DFT results

[PET-OMat-S (machine-learned potential)] Ti2CN [R-3m], neutral vacancy on the Ti sublattice (V_Ti) (next to 3 C and 3 N), relative to the pure elements, supercell of 32 atoms: energy of formation = 5.73 eV
[r2SCAN] GeSi4C4Sn [Cm], neutral vacancy on the C sublattice (V_C) (site 1 of 4), relative to the pure elements, supercell of 30 atoms: energy of formation = 1.37 eV
[PET-MAD-S 1.6 (machine-learned potential)] NbVC [P3m1], neutral C vacancy, 27-atom cell, from the pure elements: energy of formation = 2.49 eV
[PBE] LuScTa2O8 [P2], neutral Lu-on-Ta antisite (Lu_Ta) (site 1 of 2), relative to the pure elements, supercell of 24 atoms (remark: doubtful: it includes the strain energy of another functional's geometry): energy of formation = 4.09 eV
[PBE] face-centered cubic palladium, neutral lattice vacancy (V_Pd), relative to the pure elements, supercell of 27 atoms (remark: doubtful: it includes the strain energy of another functional's geometry): energy of formation = 0.99 eV; vs expt.: Pd (Fm-3m): vacancy formation energy = 1.85 eV (by positron annihilation)
[LDA] magnesium metagermanate [C2/m], neutral Ge-on-Mg antisite (Ge_Mg), relative to the pure elements, supercell of 30 atoms (remark: doubtful: it includes the strain energy of another functional's geometry): energy of formation = 4.54 eV
[PBEsol] magnesium metavanadate [C2/m], neutral Mg-on-vanadium antisite (Mg_V), relative to the pure elements, supercell of 27 atoms (remark: doubtful: it includes the strain energy of another functional's geometry): energy of formation = 7.33 eV
[LDA] elpasolite Cs2NaYF6 [Fm-3m], neutral Na interstitial, 30-atom cell, from the pure elements (remark: doubtful: it includes the strain energy of another functional's geometry): energy of formation = 1.86 eV
[PBE] Li16Nb2N8O [R-3], neutral Cu interstitial (Cu_i), relative to the pure elements, supercell of 27 atoms: energy of formation = 3.88 eV
[SevenNet-l3i5 (machine-learned potential)] In4CN3 [Pm-3m], neutral N-on-C antisite, 32-atom cell, from the pure elements: energy of formation = -2.43 eV
[vdW-DF-cx] SrTiNi2Sb2 [R3m], neutral vacancy on the Sr sublattice (V_Sr), relative to the pure elements, supercell of 24 atoms (remark: doubtful: it includes the strain energy of another functional's geometry): energy of formation = 2.98 eV
[MACE-MPA-0 (machine-learned potential)] Al2NP [R-3m], neutral vacancy on the Al sublattice (V_Al), relative to the pure elements, supercell of 28 atoms: energy of formation = -0.76 eV
[PBEsol] TiVC2 [P4/mmm], neutral vacancy on the Ti sublattice (v_Ti), relative to the pure elements, supercell of 32 atoms: energy of formation = 7.15 eV
[optB88-vdW] LiLa4CuO8 [Cmmm], neutral vacancy on the O sublattice (V_O) (next to 1 Cu and 1 Li), relative to the pure elements, supercell of 28 atoms (remark: doubtful: it includes the strain energy of another functional's geometry): energy of formation = 2.83 eV
[LDA] Li2AuGa [F-43m], neutral Au-on-Li antisite (Au_Li) (next to 4 Ga and 4 Li), relative to the pure elements, supercell of 32 atoms (remark: doubtful: it includes the strain energy of another functional's geometry): energy of formation = 0.26 eV
[PET-OMat-S (machine-learned potential)] NaAlGe [P4/nmm], neutral vacancy on the Ge sublattice (V_Ge), relative to the pure elements, supercell of 24 atoms: energy of formation = 1.59 eV
[PBE] ordered In1.5Ga0.5O3 [R3], neutral Ga-on-In antisite (Ga_In) (site 2 of 3), relative to the pure elements, supercell of 40 atoms: energy of formation = -0.42 eV
[PET-MAD-S 1.6 (machine-learned potential)] TaTi3Si4 [Pmmm], neutral Ta-on-Ti antisite (site 2 of 3), 32-atom cell, from the pure elements: energy of formation = 0.72 eV
[SevenNet-0 (machine-learned potential)] ordered MgS0.5Se0.5 [R3m], neutral Se-on-S antisite (Se_S) (site 2 of 2), relative to the pure elements, supercell of 32 atoms: energy of formation = 0.30 eV
[PBE] In2GeSiO7 [Cm], neutral Li interstitial (Li_i), relative to the pure elements, supercell of 33 atoms (remark: doubtful: it includes the strain energy of another functional's geometry): energy of formation = -0.45 eV
[LAK] Sn2Ge3Si3 [P3m1], neutral Si-on-Ge antisite (next to 4 Sn), 32-atom cell, from the pure elements (remark: doubtful: it includes the strain energy of another functional's geometry): energy of formation = 0.10 eV
[vdW-DF-cx] tin monocarbide [P63mc], neutral Cu interstitial (Cu_i), 32-atom cell, C-rich growth conditions (remark: doubtful: it includes the strain energy of another functional's geometry): energy of formation = 3.89 eV
[PBE+D3(BJ)] ordered GaAs0.5Sb0.5 [Pmm2], neutral vacancy on the Ga sublattice (V_Ga) (next to 3 As and 1 Sb), relative to the pure elements, supercell of 24 atoms (remark: doubtful: it includes the strain energy of another functional's geometry): energy of formation = 2.73 eV
[PBEsol] hexagonal tungsten mononitride [P-6m2], neutral vacancy on the W sublattice (V_W), 36-atom cell, W-rich growth conditions: energy of formation = -2.66 eV
[rSCAN] ordered Hf0.5Ti0.5Si [Pmc21], neutral vacancy on the Ti sublattice (V_Ti), relative to the pure elements, supercell of 32 atoms (remark: doubtful: it includes the strain energy of another functional's geometry): energy of formation = 3.51 eV
[r2SCAN] ZrTa4C5 [R-3m], neutral vacancy on the C sublattice (V_C) (site 3 of 3), relative to the pure elements, supercell of 40 atoms: energy of formation = 0.71 eV
[PET-OMat-S+D3(BJ) (machine-learned potential)] ordered GaP0.4As0.6 [Cm], neutral vacancy on the As sublattice (V_As) (site 1 of 2), relative to the pure elements, supercell of 30 atoms: energy of formation = 3.04 eV
[PBEsol] W2NiAl5 [P4/mmm], neutral vacancy on the Al sublattice (V_Al) (next to 6 Al, 2 Ni and 4 W), relative to the pure elements, supercell of 32 atoms: energy of formation = 2.89 eV
[PBEsol] ordered Al0.75Ga0.25As [P-43m], neutral interstitial Ga (Ga_i), relative to the pure elements, supercell of 32 atoms: energy of formation = 2.59 eV
[MACE-MPA-0 (machine-learned potential)] wurtzite magnesia [P63mc], neutral H interstitial (H_i), 36-atom cell, O-rich growth conditions: energy of formation = 1.29 eV
[LDA] LaCu2Ge2 [I4/mmm], neutral vacancy on the La sublattice (V_La), relative to the pure elements, supercell of 25 atoms (remark: doubtful: it includes the strain energy of another functional's geometry): energy of formation = 4.80 eV
[PBEsol] titanium orthosilicate [C2/m], neutral vacancy on the Ti sublattice (V_Ti), relative to the pure elements, supercell of 36 atoms (remark: doubtful: the cell isn't fully relaxed): energy of formation = 12.91 eV